First-principles data

DFT (PBEsol) run on Cd6Te4SSe (Cm, no. 8) finished: formation enthalpy = -0.43 eV atom⁻¹
PET-OMat-S (machine-learned potential) run on Zr2Ti2C3N (R3m, no. 160) finished: formation enthalpy = -1.10 eV atom⁻¹
rev-vdW-DF2 run on ScGeSbTe3Se (Pm, no. 6) finished: formation enthalpy = -0.56 eV atom⁻¹
WC run on Sr6CaLa7 (Pm, no. 6) finished: formation enthalpy = 0.08 eV atom⁻¹
DFT (PBEsol) run on tetragonal silicon(IV) sulfide finished: formation enthalpy = -0.67 eV atom⁻¹ [measured: SiS2 (Ibam): formation enthalpy = -250 kJ/mol (298 K, thermochemical tables)]
DFT (r2SCAN) run on Cu2S (P43212) finished: formation enthalpy = -0.21 eV atom⁻¹ [measured: Cu2S (phase not stated): formation enthalpy = -79.5 kJ/mol]
DFT (r2SCAN) run on PbSnO2 (P4mm, no. 99) (remark: doubtful: it includes the strain energy of another functional's geometry) finished: formation enthalpy = -1.32 eV atom⁻¹
SevenNet-0+D3(BJ) (machine-learned potential) run on ordered In0.5Ga0.5Se0.5Te0.5 (P3m1, no. 156) finished: formation enthalpy = -0.38 eV atom⁻¹
DFT (LDA) run on GeSb2Se4 (R3m) (remark: doubtful: it includes the strain energy of another functional's geometry) finished: formation enthalpy = -0.21 eV atom⁻¹
DFT (PBEsol) run on monoclinic hafnium dioxide (P21/c, no. 14) (remark: doubtful: it includes the strain energy of another functional's geometry) finished: formation enthalpy = -3.62 eV atom⁻¹ [measured: formation enthalpy = -1144.7 kJ/mol, or -3.9547 eV/atom (monoclinic, 298 K)]
DFT (r2SCAN) run on ordered BaZr0.5Hf0.25Ti0.25O3 (I4mm, no. 107) finished: formation enthalpy = -3.62 eV atom⁻¹
DFT (r2SCAN) run on Pt4Ni2CuAgAl8 (Imm2, no. 44) finished: formation enthalpy = -0.70 eV atom⁻¹